Calculated properties

ScCrF6 (R-3, No. 148)
functional: r2SCAN meta-GGA
largest local moment: 2.39 μB
magnetization: 0.00 T
E(lowest non-FM order) − E(FM): -1 meV per magnetic atom

NiCoFe2Se8 (P21/c, No. 14)
functional: r²SCAN+rVV10
largest local moment: 1.14 μB
magnetization: 0.00 T
absolute spin polarisation at the Fermi level: 0.0 %
E(lowest non-FM order) − E(FM): -23 meV per magnetic atom

spinel Mn2SnO4
functional: r²SCAN+U
largest local moment: 4.23 μB
magnetization: 0.00 T
E(lowest non-FM order) − E(FM): -33.3 meV per magnetic atom
lab value: saturation moment per atom 0.0529 μB (inverse spinel, low temperature, canted spins)

ScCoSn (P63mc, No. 186)
functional: r2SCAN meta-GGA
largest local moment: 1.51 μB
magnetization: 0.00 T
absolute spin polarisation at the Fermi level: 0.0 %
E(lowest non-FM order) − E(FM): -75 meV per magnetic atom

RbCr2F6 (I-4m2)
functional: r²SCAN+U
largest local moment: 3.12 μB
magnetization: 0.00 T
E(lowest non-FM order) − E(FM): -16 meV per magnetic atom

MgCrN2 (Pna21, No. 33)
functional: r2SCAN meta-GGA
largest local moment: 1.69 μB
magnetization: 0.50 T
absolute spin polarisation at the Fermi level: 100 %
E(lowest non-FM order) − E(FM): 47 meV per magnetic atom

Sc2Mn3Al (P63/mmc, No. 194)
functional: r2SCAN meta-GGA
largest local moment: 3.51 μB
magnetization: 0.00 T
absolute spin polarisation at the Fermi level: 0.0 %
E(lowest non-FM order) − E(FM): -107.7 meV per magnetic atom

MnSiF6 (P312)
functional: r²SCANh
largest local moment: 4.31 μB
magnetization: 0.00 T
E(lowest non-FM order) − E(FM): -1 meV per magnetic atom

TiN (Pm-3m, No. 221)
functional: r2SCAN meta-GGA
largest local moment: 0.35 μB
magnetization: 0.15 T
absolute spin polarisation at the Fermi level: 23 %
E(lowest non-FM order) − E(FM): 19 meV per magnetic atom

CeIr4PtSi2 (Immm, No. 71)
functional: r2SCAN meta-GGA
largest local moment: 0.34 μB
magnetization: 0.02 T
absolute spin polarisation at the Fermi level: 0.0 %
E(lowest non-FM order) − E(FM): 1 meV per magnetic atom

Pb2FeTaO6 (R3m)
functional: r²SCAN+U
largest local moment: 3.97 μB
magnetization: 0.00 T
E(lowest non-FM order) − E(FM): -19 meV per magnetic atom
lab value: Pb2FeTaO6 (alloy, R3m): ordered moment 3.08 μB (for Fe, 10 K, neutron powder diffraction)

MgMn2N3 (P3112, No. 151)
functional: r2SCAN meta-GGA
largest local moment: 2.96 μB
magnetization: 0.00 T
E(lowest non-FM order) − E(FM): -24 meV per magnetic atom